First-principles data

HfTiZr2S8 (space group I-42m) by MACE-MPA-0 (machine-learned potential) => heat of formation -1.23 eV/atom
barium iron tantalate (space group P4/mmm), AFM, alternating (001) planes by PBE => cell parameter a 4.035 angstrom, c 8.541 angstrom, ρ 7.254 g/cm3, ⟨dNN⟩ 2.164 angstrom
HfZrSe4 (space group P21/m), -1% [100] uniaxial strain by PBE => electron effective mass m* 0.35 m₀
lead hafnium oxide (space group P4mm) by MS2 => electron effective mass m* 0.30 m₀
dichromium tritelluride (space group R-3), +2.4% [0001] uniaxial strain by LDA (remark: doubtful) => electronic density of states near the Fermi level (within about 0.2 eV) 0.440 states/eV per atom, spin polarization around the Fermi energy 13.87 %
C15 CaPd2, P = 4 GPa by PBEsol => electronic density of states near the Fermi level (within about 0.2 eV) 0.567 states/eV per atom
In2O3 (space group Pbcn) by r2SCAN => theoretical energy gap 1.36 eV [measured: In2O3 (Ia-3): band gap = 2.6 eV]
rutile vanadium(IV) oxide, -0.5% [001] uniaxial strain by PBEsol => cell volume per atom 9.6 A^3/atom [measured: unstrained VO2 (P42/mnm): volume = 9.77 Å³/atom (diffraction)]
Zr8Mo4CN3 (space group P-3m1), P = 8 GPa by WC => electronic density of states near the Fermi level (within about 0.4 eV) 0.907 states/eV per atom
MnFe2Ni3 (space group Pmma), +1.5% strain along [001], no Poisson relaxation by PBE => electronic density of states near the Fermi level (within about 0.4 eV) 1.029 states/eV per atom, spin polarization around the Fermi energy -14.05 %, max. atomic spin moment ms 2.684 μ_B, E(ε) − E(0) 2.183 meV atom⁻¹, uniaxial normal stress (compression negative) 4.052 GPa
Pt2Ni2GeSi3 (space group Pm), +3.6% [001] uniaxial strain by MS2 => electronic density of states near the Fermi level (within about 0.2 eV) 0.294 states/eV per atom
SnSi6C7 (space group R3m), +2% biaxial strain in the (0001) plane by PBEsol => electron effective mass m* 0.39 m₀
LaSb5O12 (space group R-3m), (0001) plane strained biaxially by +2.4% by revPBE (remark: doubtful) => hole eff. mass (directional harmonic avg.) 2.636 m₀
InGaO3 (space group R32), +1.2% biaxial strain in the (0001) plane by PET-OMat-S (machine-learned potential) => E(ε) − E(0) 3.272 meV atom⁻¹, average in-plane stress (tensile positive) 3.754 GPa
BC8 elemental silicon by PBEsol0 => theoretical energy gap 0.18 eV [measured: band gap = 0.03 eV (far-infrared transmission)]
Mo2S3Se, sheet, -0.5% biaxial strain in its plane by HSE06@PBE => theoretical energy gap 2.29 eV
TiSn2S2Se4 (space group P3m1) by HSEsol (remark: doubtful: the step to a band edge, which was taken from another method's bands, may not hold here) => theoretical smallest valence-to-conduction band gap at the same k-point 0.852 eV
BST 50/50 (space group P4mm), (001) plane strained biaxially by +1.6% by PBE => E(ε) − E(0) 5.282 meV atom⁻¹, average in-plane stress (tensile positive) 4.179 GPa
TiSi2O6 (space group C2), (001) plane strained biaxially by +1.5% by rigid-ion Morse (force field) => lowest zone-center optical phonon frequency (negative if imaginary) 106.2 1/cm
Li2TaNbO6 (space group C2), (001) plane strained biaxially by -0.75% by PBE => cell volume per atom 12.3 A^3/atom
Ca4MnO6 (space group R-3c) by PBE+U => cell parameter a 9.261 angstrom, c 11.21 angstrom
plumbous bromide (space group Cmce), (001) plane strained biaxially by +2% by r²SCAN+rVV10 => longest center-to-vertex distance in the Br coordination polyhedron 3.059 angstrom, εzz (z normal to the (001) plane) -2.325 %
ZrSiGe2O8 (space group P-1) by PBE => cell volume per atom 10.1 A^3/atom
tetrataenite (NiFe), +0.75% [001] uniaxial strain by EAM (force field) (remark: without LO-TO splitting) => top zone-centre optical mode 503 1/cm
GaAsP2Se6 (space group P21), +2% biaxial strain in the (100) plane by PBE0@PBE => theoretical smallest valence-to-conduction band gap at the same k-point 1.759 eV
VFe (space group Pm-3m), -1.5% biaxial strain in the (001) plane by PBEsol => total magnetic moment per atom 0.38 μB/atom [measured: unstrained VFe (Pm-3m): net moment = 0.41 μB/atom (roughly)]
MoHg6 (space group Fm-3m) by vdW-DF (remark: doubtful) => electronic density of states near the Fermi level (within about 0.2 eV) 0.237 states/eV per atom
YScInN3 (space group P3m1) by r2SCAN (remark: without LO-TO splitting) => top zone-centre optical mode 612 1/cm
Ti2TaNbSi8 (space group Cm), +1% uniaxial strain along [001] by revPBE => electronic density of states near the Fermi level (within about 0.4 eV) 0.406 states/eV per atom
indium monobromide, two-dimensional (2D) nanosheet by r2SCAN => electron affinity χ 2.47 eV
AgIn (space group R-3m) by PBE+D3 => average band velocity magnitude at EF 12.13 10⁵ m/s
V10BC9 (space group P3m1) by PBE => cell volume per atom 10.4 A^3/atom